First-principles data

We ran vdW-DF-C09 on the (001) surface of NaLuO2 (I41/amd) (7.5 Å film) and found that its E_vac − E_VBM is 4.21 eV.

When a neutral vacancy on the phosphorus sublattice in Al4PAs2Sb (Pmm2) (32-atom supercell) is calculated with PBEsol, the average outward breathing displacement of the defect's nearest neighbours is -0.217 Å and the largest atomic shift in the host crystal is 0.431 Å.

When the neutral hydrogen interstitial in YB2C2 (C2/m) (30-atom supercell) is calculated with PBE, the average DOS within approximately ±0.4 eV of the Fermi level is 0.149 states/eV per atom.

We ran MACE-MPA-0+D3(BJ) (machine-learned potential) on BiSbSeTe2 (P2_1/m) and found that its atomic volume is 31.1 A^3/atom.

We ran PBEsol on a Li2PtF6(001) slab (P4_2/mnm) (film 4.6 angstroms in thickness) and found that its nearest-neighbor distance averaged over all atoms is 1.923 Å, its extent of the slab's atomic coordinates along the surface normal is 2.869 Å and its shortest nearest-neighbor distance is 1.893 Å.

We ran PBE on a neutral Cd vacancy in zinc-blende CdSe (F-43m) (32-atom cell) and found that its average outward breathing displacement of the defect's nearest neighbours is -0.163 Å and its largest atomic shift in the host crystal is 0.163 Å.

When the (010) surface of Al4P3As (Cm) (3.9 Å film) is calculated with r2SCAN, the calculated E_g^dir is 2.637 eV.

When Ag4SO (P-43m) is calculated with PBE, the Poisson's ratio (Voigt–Reuss–Hill average) is 0.488, the polycrystalline P-wave velocity is 3.107 km/s, the transverse acoustic velocity v_T in polycrystalline form is 0.477 km/s and the Θ_D (elastic) is 57.82 K.

When a Na3As-type Na3Sb(0001) slab (film 14.2 angstroms in thickness) is calculated with MACE-MPA-0 (machine-learned potential), the surface energy is 0.25 J/m^2.

We ran PBEsol on tantalum on the tungsten site (site 2 of 2) in WMoSi4 (P2) (on 1 of 6 sublattice sites) and found that its cell length a is 4.599 Å, its lattice parameter b is 6.563 Å, its length of lattice vector c is 7.967 Å, its average distance from the dopant site to its 10 nearest neighbors is 2.631 Å and its volume change per atom is 0.573 %.

We ran mBJ on M'-YTaO4 (P2/c) and found that its calculated band-gap energy is 5.22 eV. In the lab, YTaO4 (P2/c) shows an optical gap of 5.1 eV (at an unstated temperature, from absorption and luminescence, on a powder).

When a 2D sheet of Pt3Se4S2 is calculated with revPBE, the E_vac − E_VBM is 5.71 eV.

When a TaVC2(110) slab (P4/mmm) (film 6.5 angstroms in thickness) is calculated with PBE, the nearest-neighbor distance averaged over all atoms is 2.096 Å, the extent of the slab's atomic coordinates along the surface normal is 4.494 Å and the shortest nearest-neighbor distance is 1.977 Å.

When a LiAgF2(110) slab (Pmn2_1) (film 8.5 angstroms in thickness) is calculated with SCAN, the E_vac − E_VBM is 6.71 eV.

We ran MACE-MPA-0 (machine-learned potential) on an α-quartz SiO2(0001) slab (P3_221) (film 5.5 angstroms in thickness) and found that its surface energy is 2.20 J/m^2. Experiment gives SiO2 (quartz, P3121) a mean surface energy of 0.78 J/m² (powder).

We ran GLLB-SC on a sheet of MgCdCl4 (C2/m) (3 layers) and found that its calculated E_g^dir is 6.545 eV.

When a 2D sheet of 1T-TaS2 (2L) is calculated with PBE, the electron work function is 5.11 eV. When TaS2 (P-3m1) is measured, the work function is 5.2 eV.

We ran r2SCAN on a Cr3Se4(001) slab (C2/m) (film 16.8 angstroms in thickness) and found that its average DOS within approximately ±0.2 eV of the Fermi level is 0.262 states/eV per atom, its spin polarization near the Fermi level is 99.15 % and its maximum local spin moment is 3.657 Bohr magnetons.

When SiGeC2 (P-4m2) is calculated with PBEsol, the polycrystalline shear modulus in the Voigt-Reuss-Hill approximation is 167.5 GPa, the polycrystalline Young's modulus (Hill) is 394.4 GPa, the highest phonon frequency at q = 0 for the cell used in the calculation is 790.8 cm⁻¹, the formation energy referenced to the F-43m phases of SiC and GeC is 6.702 meV per atom, the Poisson's ratio (Voigt–Reuss–Hill average) is 0.177 and the polycrystalline P-wave velocity is 9.564 km/s.

We ran SevenNet-l3i5 (machine-learned potential) on TaNbW2Mo2 (Amm2) and found that its incompressibility is 255 GPa.

When lithium on the gold site in A15 Nb3Au (on 1 of 8 sublattice sites) is calculated with r2SCAN, the average DOS within approximately ±0.4 eV of the Fermi level is 1.079 states/eV per atom.

When Al substituting for Zn (site 1 of 2) in CuZn2GaSe4 (R3m) (under +1% of biaxial strain in the (0001) plane (on the ordered crystal's own axes), 12.5% Al) is calculated with PBEsol, the cell length a is 4.031 Å, the length of lattice vector c is 38.78 Å, the average distance from the dopant site to its 4 nearest neighbors is 2.441 Å and the volume change per atom is 0.655 %.

We ran HSE06@PBE on the (11-20) surface of InGaN2 (P3m1) (6.7 Å film) and found that its E_vac − E_VBM is 6.16 eV.

When a WGeSi(100) slab (I4mm) (film 6.5 angstroms in thickness) is calculated with PBEsol, the nearest-neighbor distance averaged over all atoms is 2.576 Å, the extent of the slab's atomic coordinates along the surface normal is 5.120 Å and the shortest nearest-neighbor distance is 2.525 Å.